Task: estimate the rigid-ion Morse (force field) result for TiSi2O6 (C222) (-2.4% uniaxial strain along [010], other dimensions held).
Answer: strain-induced change in total energy 4.446 meV/atom and uniaxial stress (+ tensile, − compressive) -3.772 GPa

Q: What does DFT-PBE give for ordered Sn0.25Si0.25Ge0.5 (R3m) (biaxial ε∥ = +3%, (0001) plane)?
A: The cell length a is 4.298 angstrom, the unit cell dimension c is 20.30 angstrom, the density ρ is 4.480 g/cm³, the average nearest-neighbor distance ⟨dNN⟩ is 2.519 angstrom, the shortest Ge nearest-neighbour distance is 2.420 angstrom and the maximum first-shell bond length around germanium is 2.694 angstrom.

Task: estimate the PBE+D3(BJ) result for Cl (Cmce).
Answer: V/N 29 Å^3/atom
When it is measured, the volume is 29.12 Å³/atom (160 K, diffraction).

Task: estimate the PW91 result for HfC (P63mc).
Answer: theoretical band-gap energy 0.0 eV

Q: What does WC give for L12 ScPt3 (Pm-3m)?
A: The electronic density of states near the Fermi level (within about 0.2 eV) is 0.668 states/eV per atom and the Fermi-surface average of vF is 3.950 10⁵ m/s.

Q: What does HSE06@PBE give for CaSnPbCl6 (P312) (biaxial ε∥ = +2.4%, (0001) plane)?
A: The theoretical smallest direct gap is 3.619 eV.

Task: estimate the DFT-PBEsol result for Ba2TiSnO6 (Fm-3m) (remark: without LO-TO splitting).
Answer: ω_max(Γ) 747 cm^-1

Q: What does revPBE give for W2In2BC (Amm2) (lattice fixed to that of W2Al2BC)?
A: The electronic density of states near the Fermi level (within about 0.2 eV) is 0.343 states/eV per atom.

Task: estimate the PET-OMat-S (machine-learned potential) result for CrB-type CaSi (pressure: 6 GPa).
Answer: V/N 22 Å^3/atom
Experimentally, CaSi (Cmcm) at ambient pressure has a volume of 24.22 Å³/atom (diffraction).

Q: What does DFT-PBE give for Cs2Se (P6_3/mmc) (pressure: 1 GPa)?
A: The cell length a is 5.981 angstrom, the unit cell dimension c is 7.875 angstrom, the density ρ is 4.693 g/cm³, the average nearest-neighbor distance ⟨dNN⟩ is 3.615 angstrom, the shortest Se nearest-neighbour distance is 3.453 angstrom and the maximum first-shell bond length around selenium is 3.453 angstrom.
Experiment gives Cs2Se (phase not stated) at ambient pressure a density of 4.39 g/cm³ (pycnometric).

Task: estimate the MACE-MPA-0 (machine-learned potential) result for a sheet of SnWS4.
Answer: E_f -0.4 eV per atom

Q: What does DFT-PBEsol give for Ti6BSi2 (P-62m) (biaxial ε∥ = +2%, (0001) plane)?
A: The electronic density of states near the Fermi level (within about 0.2 eV) is 0.641 states/eV per atom.